Sc2ZrGaC in P4/mmm / DFT (PBEsol) / resistivity ρ at 300 K 30.8 uOhm cm
tetragonal Hf4RhAg in P4/mmm / DFT (r2SCAN) / resistivity ρ at 300 K 21.7 uOhm cm
trigonal Li5Cd4 in P-3m1 / DFT (PBEsol) / resistivity ρ at 300 K 12.1 uOhm cm
orthorhombic Ti4CN3 in Pmmm / DFT (r2SCAN) / resistivity ρ at 300 K 17.8 uOhm cm
orthorhombic TaPt2 in Immm / DFT (PBEsol) / resistivity ρ at 300 K 12.3 uOhm cm
Zr3AlC2 MAX phase in P6_3/mmc / DFT (PBEsol) / resistivity ρ at 300 K 26.4 uOhm cm
Hf2CB in I41/amd, on the lattice of Hf2CN / DFT (r2SCAN) / resistivity ρ at 300 K 6.3 uOhm cm
rhombohedral SrNbO3 in R-3c / DFT (PBEsol) / resistivity ρ at 300 K 10.4 uOhm cm; vs expt.: SrNbO3 (Pm-3m): resistivity 38 μΩ cm (film, 295 K, van der Pauw)